Q: What does DFT (PBEsol) give for CaSnS2 (space group R-3m)?
A: The energy relative to the P4/mmm order is 48.13 meV/atom.

Task: estimate the optPBE-vdW result for NbTa2Se4 (space group Pm).
Answer: calculated band gap 0.00 eV

Q: What does optPBE-vdW give for w-indium nitride (+3.38% shear, axes [1-100] and [11-20])?
A: The energy relative to the unstrained cell is 2.927 meV/atom and the shear stress is 1.734 GPa.

Task: estimate the r2SCAN meta-GGA result for B5PN2Sb2 (space group I-4m2).
Answer: calculated band gap 0.28 eV

Task: estimate the PBEsol+U result for AlYSi2 (space group P-3m1).
Answer: density of states within about 0.2 eV of the Fermi level 0.276 states/eV per atom

Task: estimate the RPA@r2SCAN result for La2STeH2 (space group P-3m1) (remark: doubtful: it includes the strain energy of another functional's geometry).
Answer: formation energy -1.60 eV/atom

Q: What does MACE-MPA-0 (machine-learned potential) give for iron diboride (space group P6/mmm)?
A: The volume is 7.1 Å³/atom.
When FeB2 (P6/mmm) is measured, the volume is 8.12 Å³/atom (diffraction).

Q: What does HISS give for Ca4Ni4Al (space group C2/m) (-0.75% biaxial strain in the (010) plane)?
A: The calculated band gap is 0.00 eV.

Task: estimate the DFT (PBEsol) result for Fe5Ge2 (space group Ibam) (ε_biax = +1% in the (001) plane).
Answer: magnetic moment 1.33 μB/atom

Q: What does r2SCAN meta-GGA give for Co7V3 (space group C2/m) (ε_biax = +0.5% in the (100) plane)?
A: The density of states within about 0.2 eV of the Fermi level is 0.877 states/eV per atom, the energy relative to the unstrained cell is 0.822 meV/atom and the mean in-plane stress, positive in tension is 2.406 GPa.

Q: What does mBEEF give for Cu3Ti2 (space group I4/mmm)?
A: The magnetic moment is 0.26 μB/atom.

Task: estimate the rev-vdW-DF2 result for K2PtF6 (space group P-3m1) (remark: doubtful).
Answer: hole mass (harmonic mean over directions) 5.507 m_e

Q: What does WC give for HfZr3S6Se2 (space group R-3m) (remark: doubtful: the gap is so narrow that the bands may be crossed or inverted)?
A: The calculated smallest direct gap is 0.032 eV.

Task: estimate the DFT-LDA result for Ni2Ir5Fe2Si (space group P4/mmm).
Answer: volume 12.2 Å³/atom

Q: What does SevenNet-l3i5 (machine-learned potential) give for ZnNi6Mn (space group P4/mmm)?
A: The volume is 11.2 Å³/atom.

Q: What does HSE06 hybrid DFT give for A15 Mo3Al (space group Pm-3n) (+2.25% biaxial strain in the (111) plane)?
A: The calculated band gap is 0.00 eV.
Experiment gives unstrained Mo3Al (A15, Pm-3n) a band gap of 0 eV (a metal, no gap).

Task: estimate the PBEsol+DMFT result for In8Co (space group P-62m).
Answer: largest lasting moment of a d shell in the paramagnet 0.171 μB, largest instantaneous moment of a d shell 1.374 μB and mass enhancement of the quasiparticles 1.181

Task: estimate the rev-vdW-DF2 result for copper(I) dicyanamide (space group Cmcm) (ε_[001] = +1%, uniaxial).
Answer: volume 13.5 Å³/atom

Task: estimate the DFT (PBEsol) result for ZnCdBeSe3 (space group Imm2).
Answer: static dielectric constant 10.1

Q: What does HISS give for CuIrO4 (space group Cmmm) (remark: doubtful)?
A: The calculated band gap is 0.25 eV.

Q: What does HSE06 hybrid DFT give for Ga3PdY4 (space group Imm2) (remark: doubtful: it includes the strain energy of another functional's geometry)?
A: The formation energy is -0.82 eV/atom.

Task: estimate the PET-MAD-S 1.6+D3(BJ) (machine-learned potential) result for silver yttrium molybdate (space group P-3m1).
Answer: lowest optical phonon at the zone centre (negative if imaginary) -45.17 cm⁻¹

Task: estimate the optB88-vdW result for SrBiO3 (space group P21/c) (+3% biaxial strain in the (010) plane).
Answer: calculated smallest direct gap 1.132 eV

Task: estimate the r2SCAN+rVV10 result for CdGeSe (space group P3m1).
Answer: density 6.486 g/cm³, mean distance to the nearest neighbour 2.771 Å, lattice constant a 3.834 Å and mean distance from the Cd site to its 6 nearest neighbours 2.901 Å

Task: estimate the HSE06 hybrid DFT result for UCu2Si2 (space group P4/nmm) (+1% biaxial strain in the (100) plane).
Answer: density of states within about 0.2 eV of the Fermi level 0.234 states/eV per atom, spin polarisation near the Fermi level 29.90 % and largest spin moment on one atom 2.012 μB
Experimentally, unstrained UCu2Si2 (I4/mmm) has an ordered moment of 2 μB (for U, neutron powder diffraction).

Task: estimate the PBE0 result for Sn2Pb3MgS6 (space group P3m1) (ε_biax = -1% in the (0001) plane) (remark: doubtful: the step to a band edge, which was taken from another method's bands, may not hold here).
Answer: calculated band gap 0.68 eV

Q: What does HSE06 hybrid DFT give for Y5CSe4 (space group I4/m) (remark: doubtful: it includes the strain energy of another functional's geometry)?
A: The formation energy is -1.75 eV/atom.

Q: What does r2SCAN meta-GGA give for a sheet of InGaSSe (-0.75% biaxial strain in its plane)?
A: The hole mass (harmonic mean over directions) is 0.678 m_e, the energy relative to the unstrained cell is 0.922 meV/atom and the mean in-plane stress, positive in tension is -0.336 N/m.

Q: What does DFT (PBEsol) give for Ga10Ni2NbTaTi2 (space group I4/mmm)?
A: The lowest optical phonon at the zone centre (negative if imaginary) is 31.08 cm⁻¹.

Task: estimate the PET-OMat-S (machine-learned potential) result for TiMn2ZnO6 (space group R3) (ε_biax = -1.5% in the (0001) plane).
Answer: volume 10.6 Å³/atom

Task: estimate the PET-OMat-S (machine-learned potential) result for SrPtPb (space group P213).
Answer: volume 30.5 Å³/atom

Task: estimate the LAK result for AlAsSiS (space group P3m1) (-0.5% biaxial strain in the (0001) plane).
Answer: electron effective mass 0.56 m_e